{"compound": "rutile TiO2 with 2 Al_Ti and 1 V_O per 8-f.u. cell", "system": "lowest arrangement found, (100) film at -2% biaxial strain, space group P1, the ideal rutile cell's axes", "method": "DFT (LDA)", "remark": "not checked against measurements", "lattice constant a [Å]": 4.614, "lattice constant b [Å]": 4.414, "lattice constant c [Å]": 2.869, "volume per formula unit [Å³]": 29.20, "largest deviation of a cell angle from 90° [degrees]": 1.6}
{"compound": "wurtzite-type ZnO containing La at 12.5% of cation sites and charge-balancing cation vacancies at 6.25% of cation sites", "system": "stress-free, one quasi-random Zn39La6O48 cell", "method": "DFT-r2SCAN", "remark": "not checked against measurements", "lattice constant a [Å]": 3.300, "lattice constant c [Å]": 5.283}
{"compound": "RP-type layered perovskite Sr4Ti3O10", "system": "(001) film at 0% biaxial strain, space group Cmce, the ideal Ruddlesden-Popper cell's axes a ≤ b", "method": "DFT-PBEsol", "remark": "not checked against measurements", "lattice constant a [Å]": 3.887, "lattice constant b [Å]": 3.887, "lattice constant c [Å]": 28.018, "volume per formula unit [Å³]": 211.61, "mean bond angle at the anions that join octahedra [degrees]": 176.5}
{"compound": "perovskite SrTiO3:Ba (3 Ba_Sr per 4 f.u.)", "system": "lowest arrangement found, (111) film clamped to the lattice of SrRuO3, space group Pm, pseudocubic axes a ≤ b ≤ c", "method": "DFT (LDA)", "remark": "not checked against measurements; for one orientation of the dopants", "lattice constant a [Å]": 3.894, "lattice constant b [Å]": 3.896, "lattice constant c [Å]": 3.896, "volume per formula unit [Å³]": 59.09, "mean bond angle at the anions that join octahedra [degrees]": 176.5, "largest deviation of a cell angle from 90° [degrees]": 0.9}
{"compound": "A7 P", "space_group": "R-3m", "method": "DFT-r2SCAN", "remark": "without dispersion, so weakly bound layers or chains may lie too far apart", "lattice constant a (hexagonal axes) [Å]": 3.466, "lattice constant c (hexagonal axes) [Å]": 9.285}
{"compound": "a (110) superlattice of rutile TiO2 and GeO2", "system": "1 and 1 cation planes in turn, stress-free, space group Pmmm, the ideal rutile cell's axes a ≤ b", "method": "DFT (LDA)", "remark": "not checked against measurements", "lattice constant a [Å]": 4.486, "lattice constant b [Å]": 4.486, "lattice constant c [Å]": 2.881, "volume per formula unit [Å³]": 28.99, "largest deviation of a cell angle from 90° [degrees]": 0.1}
{"compound": "Zn/Nb co-substituted GaN in the layered hexagonal phase, kept flat, with cation-site fractions of 16.7% and 8.33%, respectively", "system": "stress-free, one quasi-random Ga36Zn8Nb4N48 cell", "method": "DFT-r2SCAN", "remark": "not checked against measurements", "lattice constant a [Å]": 3.345, "lattice constant c [Å]": 4.716}
{"compound": "TiO2 in the anatase structure", "system": "(100) film at -0.5% biaxial strain, space group Imma, the ideal anatase cell's axes", "method": "DFT (LDA)", "remark": "not checked against measurements", "lattice constant a [Å]": 3.758, "lattice constant b [Å]": 3.724, "lattice constant c [Å]": 9.414, "volume per formula unit [Å³]": 32.93}
{"compound": "polar orthorhombic (Pca21) Hf0.5Zr0.5O2 with W on 6.25% of the cation sites and compensating vacancies on 3.12% of the cation sites", "system": "stress-free, one quasi-random Zr15Hf14W2O64 cell", "method": "DFT (LDA)", "remark": "not checked against measurements", "lattice constant a [Å]": 5.197, "lattice constant b [Å]": 4.976, "lattice constant c [Å]": 5.000}
{"compound": "polar orthorhombic (Pca21) ZrO2 with Lu on 12.5% of the cation sites and compensating vacancies on 3.12% of the O sites", "system": "stress-free, one quasi-random Zr28Lu4O62 cell", "method": "DFT (LDA)", "remark": "not checked against measurements", "lattice constant a [Å]": 5.192, "lattice constant b [Å]": 5.053, "lattice constant c [Å]": 5.070}
{"compound": "B1-phase ZnO with Mg occupying 4.17% of cation sites", "system": "stress-free, one quasi-random Zn46Mg2O48 cell", "method": "r2SCAN+rVV10", "remark": "not checked against measurements", "lattice constant a [Å]": 4.251}
{"compound": "perovskite SrTiO3 with 2 substitutional N_O and 1 V_O in 4 formula units", "system": "lowest arrangement found, stress-free, space group P1, pseudocubic axes a ≤ b ≤ c", "method": "DFT (LDA)", "remark": "not checked against measurements", "lattice constant a [Å]": 3.856, "lattice constant b [Å]": 3.872, "lattice constant c [Å]": 3.918, "volume per formula unit [Å³]": 58.48, "mean bond angle at the anions that join octahedra [degrees]": 166.4, "largest deviation of a cell angle from 90° [degrees]": 0.4}
{"compound": "CsCl-type OsSi", "method": "DFT-r2SCAN", "lattice constant a [Å]": 2.936, "experiment": "a = 2.96 Å (B2)"}
{"compound": "layered hexagonal (held flat) AlN with Sc on 50% of the cation sites, with the dopants filling adjacent basal planes in turn", "system": "stress-free, Al24Sc24N48 cell", "method": "DFT (LDA)", "lattice constant a [Å]": 3.523, "lattice constant c [Å]": 4.194}
{"compound": "Heusler InCu2Sc", "method": "RPBE", "lattice constant a [Å]": 6.501, "experiment": "a = 6.362 Å (MnCu2Al type)"}
{"compound": "B2 RhMg", "method": "DFT-r2SCAN", "lattice constant a [Å]": 3.0904, "experiment": "a = 3.099 Å (X-ray powder diffraction)"}